DFT results

| formula | symmetry | system | theory | remark | result | experimental value |
|---|---|---|---|---|---|---|
| Ca2ScVO6 | I4/m, no. 87 | +2% (001) biaxial strain | LDA | - | mh* (harmonic average over directions) 2.250 m0; total energy per atom referenced to zero strain 8.167 meV/atom; direction-averaged in-plane stress σip (positive for tension) 5.824 GPa | - |
| ordered In0.5Al1.5O3 | R3, no. 146 | - | r2SCAN | - | mh* (harmonic average over directions) 2.078 m0 | - |
| zincblende indium(III) phosphide | F-43m, no. 216 | +2.4% (001) biaxial strain | RPBE | - | mh* (harmonic average over directions) 0.111 m0 | unstrained InP (F-43m): hole mass 0.64 m_e (weighted average) |
| Ga3PAs2 | P3m1 | -3% uniaxial strain along [1-100] | optB88-vdW | - | mh* (harmonic average over directions) 0.146 m0 | - |
| Tl4SnS4 | P-43m, no. 215 | - | LDA | - | mh* (harmonic average over directions) 0.356 m0; G_VRH 6.73 GPa; Young's modulus (Voigt–Reuss–Hill average) 19.10 GPa; elastic stiffness coefficient c11 53.81 GPa; elastic stiffness coefficient c12 32.61 GPa | - |
| ordered Mg0.875Zn0.125O | P2/m, no. 10 | shear strain of +2.4% between the [100] and [010] directions | r2SCAN | - | mh* (harmonic average over directions) 2.347 m0; total energy per atom referenced to zero strain 2.235 meV/atom; τ_shear 3.206 GPa | - |
| ZrGe3Si2N8 | C2, no. 5 | -1.5% (001) biaxial strain | PBEsol | doubtful | mh* (harmonic average over directions) 1.423 m0 | - |
| Sr3MgPtO6 | R-3c, no. 167 | - | PBE | doubtful | mh* (harmonic average over directions) 1.835 m0 | - |
| β-silicon nitride | P63/m, no. 176 | ε = -1.5% along [0001], all other strain components zero | LDA | - | mh* (harmonic average over directions) 0.992 m0 | - |
| LiBiZr2O6 | P4/mmm, no. 123 | - | PBE | doubtful | mh* (harmonic average over directions) 1.682 m0 | - |
| 3R-molybdenum diselenide | R3m, no. 160 | +1.5% (0001) biaxial strain | LDA (VWN) | - | mh* (harmonic average over directions) 0.778 m0 | MoSe2 (P63/mmc): hole mass 0.6 m_e (monolayer, 80 K, micro-ARPES) |
| Cu3In2AlO6 | C2/m, no. 12 | - | PBEsol | doubtful | mh* (harmonic average over directions) 3.078 m0 | - |
| cubic zirconium dioxide | Fm-3m, no. 225 | - | PBE | - | mh* (harmonic average over directions) 0.713 m0 | - |
| InGa2AlSb4 | Pm, no. 6 | - | r2SCAN | - | mh* (harmonic average over directions) 0.099 m0 | - |
| spinel zinc indate | Fd-3m, no. 227 | ε = +2% along [111], all other strain components zero | LDA | doubtful | mh* (harmonic average over directions) 1.568 m0 | - |
| Cu2InAlSe4 | I-4, no. 82 | ε = +3% along [100], all other strain components zero | PBEsol | doubtful: the gap is so narrow that the bands may be inverted | mh* (harmonic average over directions) 0.145 m0 | - |
| Ti3GeO8 | P3m1, no. 156 | +2% (11-20) biaxial strain | PBE+U | doubtful | mh* (harmonic average over directions) 1.496 m0 | - |
| ordered Sc0.5Al0.5N | P4/mmm, no. 123 | +0.8% (110) biaxial strain | PBEsol | - | mh* (harmonic average over directions) 0.264 m0; total energy per atom referenced to zero strain 1.710 meV/atom; direction-averaged in-plane stress σip (positive for tension) 3.569 GPa | - |
| Cd2Zn4S3Te3 | Cm, no. 8 | +2% (001) biaxial strain | r2SCAN+D3(BJ)-ATM | - | mh* (harmonic average over directions) 0.295 m0 | - |
| HfSiC2 | P63mc, no. 186 | +1.6% biaxial strain parallel to (0001), zero out-of-plane strain | mBJ | doubtful | mh* (harmonic average over directions) 1.411 m0 | - |
| ordered ZnSe0.5Te0.5 | Pm, no. 6 | -0.75% (001) biaxial strain | PBE | - | mh* (harmonic average over directions) 0.225 m0 | - |
| GeSi2N4 | Cc | - | PBEsol | doubtful | mh* (harmonic average over directions) 1.375 m0 | - |
| alpha-cristobalite-like carbon dioxide | P41212, no. 92 | -3.6% biaxial strain parallel to (001), zero out-of-plane strain | PBEsol | - | mh* (harmonic average over directions) 1.359 m0; total energy per atom referenced to zero strain 26.27 meV/atom; direction-averaged in-plane stress σip (positive for tension) -15.74 GPa | - |
| calcium metaniobate | P42/mnm, no. 136 | -3.6% (001) biaxial strain | r2SCAN | - | mh* (harmonic average over directions) 2.211 m0; direction-averaged in-plane stress σip (positive for tension) -12.51 GPa | - |